Simulation summary

At the PBE level, D022 NbAl3 (space group I4/mmm) shows a formation energy per atom of -0.4 eV per atom.

According to PBE, AgInS2 (space group Aem2) (remark: doubtful: it includes the strain energy of another functional's geometry) has a configurational energy (I-42d ordering taken as zero) of 37.54 meV atom⁻¹.

According to PBE, an isolated sheet of WS2 (strained +2% along both in-plane axes) has an average nearest-neighbour interatomic distance of 2.434 Å, a thickness t measured between outermost atomic centres of 3.102 Å, a smallest first-neighbour distance of sulfur of 2.434 Å and a maximum first-shell bond length around sulfur of 2.434 Å.

According to PBEsol, AgNaCl2 (space group P-3m1) has an electron band mass of 0.40 m_0.

According to PET-MAD-S 1.6 (machine-learned potential), CaCd2Sb2 (space group P-3m1) has a bulk modulus B of 42 GPa.

According to SevenNet-0+D3(BJ) (machine-learned potential), MoWS2Te2 (space group P3m1) (+0.75% (0001) biaxial strain) has an energy relative to the unstrained structure of 1.272 meV atom⁻¹ and a mean biaxial stress (tension positive) of 1.318 GPa.

At the PBEsol level, NbTiSr2O6 (space group P4/mmm) (+3% [100] uniaxial strain) shows a c-axis length of 7.877 Å, a ρ of 5.412 g/cm^3, an average nearest-neighbour interatomic distance of 2.125 Å, a smallest first-neighbour distance of titanium of 1.960 Å, a maximum first-shell bond length around titanium of 2.039 Å and an average transverse strain of -0.582 %.

According to TPSS, NbPbO3 (space group Pm-3m) (fixed PbTiO3 cell) has a theoretical energy gap of 0.0 eV.

At the SCAN level, AlGa6P2As5 (space group R3m) (remark: doubtful: the cell isn't fully relaxed) shows a harmonic mean of the directional hole effective masses of 0.164 m_0.

According to PBE, Al2CuCo (space group P4/mmm) (under 8 GPa) has a dilatation ΔV/V of -4.960 %.

At the r2SCAN level, In4Te2SeS (space group P3m1) (+0.75% (0001) biaxial strain) shows an electron band mass of 0.09 m_0.

According to SevenNet-0 (machine-learned potential), alpha-Sr2VO4 (space group I4/mmm) has a mean atomic volume of 14 Å³ per atom. When it is measured, the volume is 13.22 Å³/atom (diffraction).

According to PBEsol, Ru2GeSi (space group P2_1) (-1% (001) biaxial strain) (remark: doubtful: the gap is so narrow that the bands may be crossed or inverted) has a theoretical energy gap of 0.1 eV. Measurements on unstrained RuSi0.5Ge0.5 (alloy, P213) find a band gap of 0.2 eV (electrical transport).

According to PBEsol+D3(BJ), GaInSb2 (space group P3m1) has a formation energy per atom of 0.0 eV per atom.

According to PET-OMat-S (machine-learned potential), Ga3Y4BN8 (space group Pm) has a lowest Γ-point phonon frequency excluding acoustic modes (imaginary reported as negative) of 29.66 1/cm.

According to LDA, NbNaO3 (space group Pnma) has a total energy with respect to the Pm-3m structure of -33.05 meV atom⁻¹.

According to PBE, TiHfSrBaO6 (space group Pmmm) ((001)-plane biaxial strain: +1%, cell clamped out of plane) has an average nearest-neighbour interatomic distance of 2.195 Å, a smallest first-neighbour distance of hafnium of 2.075 Å and a maximum first-shell bond length around hafnium of 2.105 Å.

At the LDA level, PbMg2SbBr3 (space group P4/mmm) (under 2 GPa) shows a mean atomic volume of 27 Å³ per atom.

At the PET-OMat-S (machine-learned potential) level, Co2NiRu (space group P4/mmm) shows a bulk modulus B of 174 GPa.

At the PBEsol level, Co2MoB4 (space group Immm) shows a mean atomic volume of 8 Å³ per atom. When it is measured, the volume is 8.34 Å³/atom (diffraction).

At the PBEsol level, K4AgAuSbAs (space group Cm) (+0.75% biaxial strain in the (001) plane) shows an electron band mass of 0.31 m_0.

According to PBEsol, Co3PtGeSi3 (space group Pm) (+2.4% (001) biaxial strain) has a D(EF) of 0.412 states/eV per atom.

At the PBE level, L12 LaPd3 (space group Pm-3m) (-3% biaxial strain in the (001) plane) shows a Fermi velocity averaged over the Fermi surface of 7.067 10⁵ m/s, an energy relative to the unstrained structure of 19.87 meV atom⁻¹ and a mean biaxial stress (tension positive) of -5.884 GPa.

At the vdW-DF-cx level, TiHfSi2C4 (space group P3m1) (-1.5% (0001) biaxial strain) shows a theoretical Eg (direct) of 0.968 eV.